Computed values

formula & symmetry & case & functional & remark & result & expt. \\
\hline
ZnCdSe2 & R3m & (11-20) surface, 8.3 Å film & PBEsol & - & E_vac − E_CBM 4.16 eV & - \\
TiPtNiAl3 & No. 38 & (010) face, 3.9 Å slab & PBE & - & computed E_gap 0.00 eV & - \\
rock-salt strontium monotelluride & - & (110) face, 4.7 Å slab & PBE & - & valence band maximum below the vacuum level 4.14 eV & - \\
zinc-blende GaAs & F-43m & - & PBE & - & formation energy -0.35 eV atom⁻¹ & formation enthalpy = -0.368 eV/atom (298 K) \\
CuS2 & Pa-3 & (001) surface, 5.7 Å film & PET-OMat-S (machine-learned potential) & - & surface energy γ 0.12 J/m^2 & - \\
CrP (chromium(III) phosphide) & No. 194 & (11-20) face, 9.1 Å slab & PBEsol & doubtful & computed E_gap 0.00 eV & - \\
In3PAs2 & C2 & (100) surface, 6.3 Å film & SCAN & - & computed E_gap 0.54 eV & bulk In3PAs2 (alloy, F-43m): band gap = 0.7 eV (0 K, transmission edge and photoluminescence) \\
MnFe2Ni3 & No. 10 & (001) face, 18.2 Å slab & LDA & - & vacuum work function 4.96 eV & - \\
GeSi2 & P3m1 & (11-20) surface, 5.8 Å film, hydrogen-capped & PBEsol & - & slab thickness between the outermost non-H nuclei 3.895 angstrom; closest contact distance among atoms other than hydrogen 2.342 angstrom & - \\
RuRh & No. 166 & - & PBEsol & - & formation energy 0.05 eV atom⁻¹ & - \\
SnGeSb2Te5 & No. 8 & - & PBEsol & - & formation energy -0.10 eV atom⁻¹ & - \\
BaSn5 & No. 191 & - & PBEsol & - & V/N 29.0 Å3/atom & - \\